1. Cu2InAlO4 (space group R-3m), neutral Li interstitial, 32-atom cell: DFT-PBEsol calculated maximum gap around the Fermi energy 0.295 eV, calculated occupied-unoccupied gap 0.000 eV
2. YScAlN3 (space group P3m1), Zn substituting for Al, 1 in 4: DFT-HSE06 (remark: doubtful: the moment doesn't fit the electron count, so bands are partly filled on this k-mesh) calculated maximum gap around the Fermi energy 1.433 eV, calculated occupied-unoccupied gap 0.000 eV, total spin magnetic moment of the cell 0.746 μB, largest local magnetic moment (spin contribution) 0.079 μB
3. ZnMgO<sub>2</sub> (space group #123), biaxially strained by +3% in the (001) plane: HSE06@PBE calculated maximum gap around the Fermi energy 2.932 eV, calculated occupied-unoccupied gap 2.932 eV; vs observed: Mg0.5Zn0.5O (alloy): band gap 4.5 eV (film, metastable solid solution)
4. BiTeCl (space group P63mc), under -1% of biaxial strain in the (0001) plane (on the ordered crystal's own axes): PBE+D3(BJ) calculated maximum gap around the Fermi energy 1.275 eV, calculated occupied-unoccupied gap 1.275 eV; vs observed: BiTeCl (P63mc): band gap 0.77 eV (an absorption edge that doping may raise slightly, at 5 K, by infrared transmission, on thin flakes)
5. chalcopyrite GaAgS<sub>2</sub> (space group #122), sodium dopant on a silver site, substitution level 1/8: HSE06@PBE calculated maximum gap around the Fermi energy 2.285 eV, calculated occupied-unoccupied gap 2.285 eV; vs observed: undoped GaAgS2 (chalcopyrite, I-42d): band gap 2.55 eV
6. ferroelectric LiNbO3 (space group R3c), neutral Nb-on-Li antisite, 40-atom cell: DFT-r2SCAN calculated maximum gap around the Fermi energy 2.939 eV, calculated occupied-unoccupied gap 0.000 eV; vs observed: undoped LiNbO3 (R3c): band gap 4.0 eV (approximate)
7. AlGa<sub>3</sub>O<sub>6</sub> (space group #146): PBE+D3 calculated maximum gap around the Fermi energy 3.032 eV, calculated occupied-unoccupied gap 3.032 eV; vs observed: Al0.5Ga1.5O3 (alloy, monoclinic beta, C2/m): band gap 5.15 eV (film, XPS energy loss onset)
8. tetragonal LiH<sub>2</sub>N, neutral lithium vacancy defect (13-fold site), cell size N<sub>atoms</sub> = 32: DFT-HSE06 calculated maximum gap around the Fermi energy 2.869 eV, calculated occupied-unoccupied gap 1.255 eV, total spin magnetic moment of the cell 1 μB, largest local magnetic moment (spin contribution) 0.349 μB
9. CuBiSeO (space group #129), neutral copper vacancy defect, cell size N<sub>atoms</sub> = 32: DFT-PBE calculated maximum gap around the Fermi energy 0.406 eV, calculated occupied-unoccupied gap 0.000 eV; vs observed: undoped CuBiSeO (tetragonal ZrCuSiAs type, P4/nmm): band gap 0.8 eV (powder, 300 K, UV-Vis diffuse reflectance)
10. 2H-SiC (space group #186), biaxially strained by +1.5% in the (0001) plane: DFT-HSE06 calculated maximum gap around the Fermi energy 3.347 eV, calculated occupied-unoccupied gap 3.347 eV; vs observed: unstrained SiC (P63mc): band gap 3.33 eV (optical)
11. HInO<sub>2</sub> (space group #31), neutral indium vacancy defect, cell size N<sub>atoms</sub> = 32: DFT-PBE calculated maximum gap around the Fermi energy 1.781 eV, calculated occupied-unoccupied gap 0.034 eV; vs observed: HInO2 (Pmn21): optical gap 3.7 eV (at an unstated temperature, by diffuse reflectance, on a powder)
12. WTiLi<sub>2</sub>O<sub>6</sub> (space group #146), tantalum dopant on a tungsten site, substitution level 1/4: DFT-PBE calculated maximum gap around the Fermi energy 2.911 eV, calculated occupied-unoccupied gap 0.000 eV
13. ZrHf<sub>2</sub>GeO<sub>8</sub> (space group #10), neutral germanium antisite on the hafnium site, cell size N<sub>atoms</sub> = 24: HSE06@PBE calculated maximum gap around the Fermi energy 3.940 eV, calculated occupied-unoccupied gap 3.940 eV
14. Sb<sub>4</sub>S<sub>3</sub>Te<sub>3</sub> (space group #1): DFT (LDA) calculated maximum gap around the Fermi energy 0.239 eV, calculated occupied-unoccupied gap 0.239 eV
15. HfSn3O8 (space group Pmmm), Pd substituting for Sn (site 2 of 3), 1 in 6: HSE06@PBE calculated maximum gap around the Fermi energy 2.659 eV, calculated occupied-unoccupied gap 2.659 eV
16. CdMgTe2 (space group P3m1): DFT-HSE06 calculated maximum gap around the Fermi energy 2.254 eV, calculated occupied-unoccupied gap 2.254 eV
17. GaInSc<sub>2</sub>N<sub>4</sub> (space group #139): DFT-HSE06 calculated maximum gap around the Fermi energy 1.222 eV, calculated occupied-unoccupied gap 1.222 eV
18. Nb<sub>2</sub>LiNaO<sub>6</sub> (space group #146), fluorine dopant on an oxygen site (3-fold site), substitution level 1/24: vdW-DF-cx calculated maximum gap around the Fermi energy 2.487 eV, calculated occupied-unoccupied gap 0.000 eV
19. AlScN<sub>2</sub> (space group #8), iron dopant on an aluminum site, in-plane biaxial strain of +1.5%, (10-10) orientation (pseudocubic {211}), 1-in-9 substitution: DFT-PBEsol calculated maximum gap around the Fermi energy 1.062 eV, calculated occupied-unoccupied gap 1.062 eV
20. GaAl<sub>2</sub>N<sub>3</sub> (space group #156), cadmium dopant on an aluminum site (site 1 of 4), substitution level 1/16: DFT-HSE06 calculated maximum gap around the Fermi energy 2.963 eV, calculated occupied-unoccupied gap 0.000 eV, total spin magnetic moment of the cell 1 μB, largest local magnetic moment (spin contribution) 0.246 μB; vs observed: GaAl2N3 (alloy, P63mc): band gap 4.87 eV (film, optical transmittance and reflectance)
21. GeSb<sub>2</sub>Te<sub>4</sub> (space group #160), bismuth dopant on an antimony site (site 2 of 2), substitution level 1/8: HSE06@PBE calculated maximum gap around the Fermi energy 0.431 eV, calculated occupied-unoccupied gap 0.431 eV
22. HfZrSi2O8 (space group I-4m2), neutral Zr-on-Si antisite (site 1 of 2), 36-atom cell: DFT-r2SCAN calculated maximum gap around the Fermi energy 5.208 eV, calculated occupied-unoccupied gap 5.208 eV
23. AlGa<sub>2</sub>As<sub>3</sub> (space group #1), silicon dopant on an aluminum site (site 1 of 2), substitution level 1/4: DFT-PBEsol calculated maximum gap around the Fermi energy 0.424 eV, calculated occupied-unoccupied gap 0.000 eV
24. B4 MgO: DFT-PBEsol calculated maximum gap around the Fermi energy 3.361 eV, calculated occupied-unoccupied gap 3.361 eV; vs observed: MgO (Fm-3m): band gap 7.6 eV
25. Na3SbSeS3 (space group R3m): DFT-PBE calculated maximum gap around the Fermi energy 1.659 eV, calculated occupied-unoccupied gap 1.659 eV
26. WPb<sub>2</sub>O<sub>5</sub> (space group #12), antimony dopant on a lead site (5-fold site), with 12.5% antimony: DFT-PBEsol calculated maximum gap around the Fermi energy 2.706 eV, calculated occupied-unoccupied gap 0.000 eV; vs observed: WPb2O5 (C2/m): optical gap 3.9 eV (at an unstated temperature, by ultraviolet and visible reflectance, on a powder)
27. zinc blende SnC: DFT-HSE06 calculated maximum gap around the Fermi energy 1.666 eV, calculated occupied-unoccupied gap 1.666 eV
28. Zn<sub>3</sub>SSe<sub>2</sub> (space group #156), neutral sulfur antisite on the selenium site (site 1 of 2), cell size N<sub>atoms</sub> = 24: DFT-PBEsol calculated maximum gap around the Fermi energy 1.359 eV, calculated occupied-unoccupied gap 1.359 eV
29. Al<sub>3</sub>P<sub>2</sub>As (space group #156), germanium dopant on an arsenic site, substitution level 1/4: DFT-PBE (remark: doubtful: the moment doesn't fit the electron count, so bands are partly filled on this k-mesh) calculated maximum gap around the Fermi energy 0.699 eV, calculated occupied-unoccupied gap 0.000 eV
30. NbTaLi<sub>2</sub>O<sub>6</sub> (space group #146), neutral lithium antisite on the niobium site, cell size N<sub>atoms</sub> = 40: SCAN calculated maximum gap around the Fermi energy 3.754 eV, calculated occupied-unoccupied gap 0.000 eV
31. In3GaAl2P6 (space group P-4m2), neutral In-on-Al antisite, 24-atom cell: DFT-HSE06 calculated maximum gap around the Fermi energy 2.039 eV, calculated occupied-unoccupied gap 2.039 eV
32. NbTaNa<sub>2</sub>O<sub>6</sub> (space group #146): DFT-HSE06 calculated maximum gap around the Fermi energy 4.106 eV, calculated occupied-unoccupied gap 4.106 eV